Simulation summary

Compound	Space group	System	Method	Remark	Result	measured
Sc2SeS2	#70	-	r2SCAN meta-GGA	-	shear modulus 39 GPa; Young's modulus 97 GPa	-
MnCeSr2O6	#14	-	PBEsol+U	-	change of the mean refractive index with pressure -3.80 10⁻³ per GPa; largest stress-optic coefficient 17.54 per TPa; largest acousto-optic figure of merit for longitudinal sound 6.09 10⁻¹⁵ s³/kg; largest Brillouin figure n⁷p²/ρv 114 10⁻⁹ m² s/kg	-
Ga3Cu2Hf3	#63	-	r2SCAN meta-GGA	-	bulk modulus 141 GPa	-
Mn5Ge3	#193	-	r2SCAN meta-GGA	-	largest atomic moment 3.47 μB; magnetisation 1.60 T; size of the spin polarisation at Fermi level 10 %; lead of parallel spins over the best other order 13 meV per magnetic atom	ordered moment = 2.6 μB (hexagonal D8_8 Mn5Si3-type, for Mn, magnetometry), saturation magnetisation = 1.343 T (bulk material)
In5Ba2P5	#62	-	r²SCAN+rVV10	-	density 5.27 g/cm³; energy above competing phases -3 meV/atom; cohesive energy 3.66 eV/atom	-
BaAg4Ga2	Cmmm	(130) surface	r2SCAN meta-GGA	-	work function 3.49 eV	-
ZrSc2O	#65	(021) facet	r²SCAN+rVV10	-	surface energy 1.60 J/m2	-
Nb4Tl4O13	#216	element: O, hole: whole	r²SCAN, with a whole hole	-	cross-section at the first peak of the O K edge with a whole hole 0.917 Mb	-
In2Ba5I2	#64	neutral vacancy on the I sublattice	r²SCAN+rVV10	-	change of the net moment by a vacancy 0.00 μB	-
Ag2WO4	P-1	-	the study of doping limits (r²SCAN, against HSE06's band edges)	-	n-type doping limit below the conduction-band bottom 1.20 eV; p-type doping limit above the valence-band top 0.99 eV	-
VBiCa2O6	#36	(130) facet	r2SCAN meta-GGA	-	surface energy 0.60 J/m2	-
Zn2CdMg2Te5	#119	-	HSE06 hybrid DFT	-	computed least direct gap 2.33 eV; computed band gap with spin-orbit coupling 2.04 eV	-
NiCs2O2	#139	-	r²SCAN+U+rVV10	-	volume 25.5 Å³/atom	-
K2B2Se7	#15	(31-3) facet	r2SCAN meta-GGA	-	surface energy 0.20 J/m2	-
calcium orthostannate (Ca2SnO4)	#55	-	a search for surface states (r²SCAN)	may differ on a face or cut of like energy	computed reach of empty surface states into the gap 0.12 eV; computed reach of filled surface states into the gap 0.53 eV; computed part of the gap that surface states fill 0.65 eV	-
Be2PtCo	#225	-	r2SCAN meta-GGA	-	volume 10.1 Å³/atom	-